compound; symmetry; system; theory; remark; electron affinity (EA) [eV]; experimental value
GaSe; -; neutral point defect Va_Se in a sheet, 36 atoms/cell; DFT (r2SCAN); -; 4.59; -
Ga3NAs2; Imm2; (100) surface, 5.6 Å film; DFT-PBEsol; -; 4.58; -
AlGaIn₂N₄(112̄0) surface; No. 156; 8.4 Å thick; DFT-PBE; -; 4.53; -
BiSb3Se2Te4; Pm; sheet, 2 layers; PBE+D3; doubtful; 4.14; -
KI; -; (001) film, about 10 Å thick; r2SCAN+D4; -; 1.19; -
wurtzite CdO; P63mc; (10-10) surface, 9.4 Å film; PBE+D3(BJ); -; 5.13; -
rutile TiO2; P42/mnm; (100) surface, 4.6 Å film; DFT-PBEsol; -; 4.72; TiO2 (rutile, P42/mnm): electron affinity 3.9 eV (approximate)
CdI2-type SnSe₂; -; freestanding sheet, 5L; PBE+D3; -; 5.33; SnSe2 (P-3m1): electron affinity 5.18 eV (n-type)
alpha-quartz SiO2; P3121; (10-10) surface, 15.9 Å film; DFT (r2SCAN); -; 4.30; SiO2 (amorphous): electron affinity 0.9 eV (298 K)
rock-salt LiCl; Fm-3m; (110) surface, 14.6 Å film; HSE06@PBE; -; 1.36; -
ZnCdNBr(112̄0) surface; No. 160; 6.9 Å thick; DFT-PBE; -; 4.66; -
GaInSSe; No. 160; freestanding sheet, 2L; HSE06@PBE; doubtful; 4.70; -
zinc-blende BP(110) surface; -; 6.4 Å thick; DFT-PBEsol; -; 5.22; -
Bi₂S₃; -; point defect Sb_S (3-fold site) in a sheet, 1-in-18 replacement; DFT (LDA); doubtful; 5.25; -
ZrTiO4; Pc; (010) surface, 5.0 Å film; DFT-PBE; -; 4.38; -
ZrSe₂; -; freestanding sheet; DFT (r2SCAN); -; 5.11; -
GaInSe₂; No. 160; freestanding sheet, 3L; PBE+D3(BJ); doubtful; 4.39; -
InS; -; freestanding sheet; DFT (r2SCAN); -; 4.21; -
alpha-GeSe; Pnma; sheet, 3 layers; HSE06@PBE; -; 3.42; GeSe (Pnma): electron affinity 4.27 eV (ionisation energy less the band gap)
Ga₂Sc₃N₅(100) surface; No. 12; 18.0 Å thick; DFT (r2SCAN); -; 3.28; -
AlGaScN₃(112̄0) surface; No. 156; 6.4 Å thick; DFT-PBEsol; -; 2.74; -
2H-SnS₂; No. 164; freestanding sheet, 3L; PBE+D3(BJ); -; 5.19; SnS2 (P-3m1): electron affinity 4.16 eV (single crystal, 300 K, slight surface contamination, possible band bending, XPS and IPES)
GaInP₂(112̄0) surface; No. 156; 4.0 Å thick; DFT (LDA); -; 4.08; -
hexagonal GeO₂(0001) surface; -; 7.6 Å thick; PBE+D3(BJ); -; 5.74; -